First-principles data

Experiment gives Ta (P-421m) a volume of 18.41 Å³/atom (diffraction). At the r2SCAN level, Ta (space group Pm-3n) shows a volume of 19 Å³/atom. At the PBEsol level, Mg2YIr2 (space group I4/mmm) shows a volume of 19 Å³/atom. At the PBEsol level, Hf2WSn3 (space group R-3m) shows a volume of 21 Å³/atom. Experimentally, unstrained WP (Pnma) has a volume of 14.39 Å³/atom (diffraction). According to r²SCAN+SOC, orthorhombic WP ([100] axis strained uniaxially by +2%) has a volume of 15 Å³/atom. According to PBEsol, DyIrSi3 (space group I4mm) has a volume of 17 Å³/atom. According to PET-OMat-S (machine-learned potential), ordered In0.25Ga0.75P0.5Sb0.5 (space group P-4m2) has a volume of 27 Å³/atom. Experiment gives unstrained VPt3 (I4/mmm) a volume of 14.58 Å³/atom (diffraction). At the MEAM (force field) level, D022 VPt3 (space group I4/mmm) ([110] axis strained uniaxially by +0.75%) shows a volume of 15 Å³/atom. According to r²SCAN+D4, Ag2P2O7 (space group C2/m) has a volume of 12 Å³/atom. Experimentally, NbN (P-6m2) has a volume of 10.44 Å³/atom (diffraction). According to LDA, WC-type NbN has a volume of 11 Å³/atom. Experiment gives KInS2 (C2/c) a volume of 27.91 Å³/atom (diffraction). According to WC, KInS2 (space group R-3m) has a volume of 24 Å³/atom. According to GFN1-xTB (tight binding), ZrWSSe3 (space group P3m1) (remark: doubtful: it relaxed to a cell whose proportions differ from the given one's by over 8%) has a volume of 21 Å³/atom. At the LDA level, KMgP (space group P4/nmm) shows a volume of 24 Å³/atom. According to r2SCAN, ordered Cs0.5Rb0.5Mg0.5Cd0.5P (space group Pmm2) has a volume of 28 Å³/atom. According to r2SCAN, Mg3N2 (space group R-3c) ([0001] axis strained uniaxially by -1%) has a volume of 12 Å³/atom. At the r2SCAN level, Ru3Si (space group Fm-3m) shows a volume of 14 Å³/atom. At the HSEsol level, AgSO3 (space group P21/m) shows a volume of 12 Å³/atom. At the PBEsol level, Pb3Cd2SeTe4 (space group R-3m) shows a volume of 30 Å³/atom. As measured, unstrained GaN (P63mc) has a volume of 11.52 Å³/atom (diffraction). According to GFN1-xTB (tight binding), rock-salt GaN (space group Fm-3m) ([001] axis strained uniaxially by +2%) has a volume of 11 Å³/atom. At the r2SCAN level, ordered Mg0.6Zn0.4O (space group C2/m) (under biaxial strain of -0.75% in the (010) plane) shows a volume of 9 Å³/atom. According to MACE-MPA-0 (machine-learned potential), GaAl2N3 (space group Imm2) ([001] axis strained uniaxially by -0.75%) has a volume of 11 Å³/atom. Experiment gives SnTe (Fm-3m) a volume of 31.11 Å³/atom (diffraction). At the PBEsol level, rock-salt SnTe shows a volume of 31 Å³/atom. At the PBEsol level, CdZn5O6 (space group C222) shows a volume of 12 Å³/atom. At the r²SCAN+rVV10 level, TiCoGe (space group P-6m2) shows a volume of 13 Å³/atom. According to PET-OMat-S (machine-learned potential), Ba2TaVN6 (space group Amm2) has a volume of 17 Å³/atom. According to r2SCAN, Pb3Sn2S4Se (space group R3m) (-1.6% biaxial strain in the (0001) plane) has a volume of 26 Å³/atom. According to PBEsol, Cu2ZnGeTe4 (space group I-42m) (-3% uniaxial strain along [110]) has a volume of 26 Å³/atom. At the PBEsol level, Y3LuB4 (space group Cm) (-1.6% biaxial strain in the (001) plane) shows a volume of 17 Å³/atom. Measurements on AgAlS2 (I-42d) at ambient pressure find a volume of 20.80 Å³/atom (diffraction). At the r2SCAN level, chalcopyrite AgAlS2 (at 1.5 GPa) shows a volume of 21 Å³/atom. According to r2SCAN, Cs2LaBiSe4 (space group P2/m) has a volume of 35 Å³/atom. According to LDA, TiPtSi (space group F-43m) (at 4 GPa) has a volume of 16 Å³/atom. According to r2SCAN, MgAu3In2 (space group P-3m1) has a volume of 20 Å³/atom. At the HSE12 level, Ag2CdSiSSe3 (space group Cm) (under biaxial strain of -1% in the (001) plane) shows a volume of 25 Å³/atom.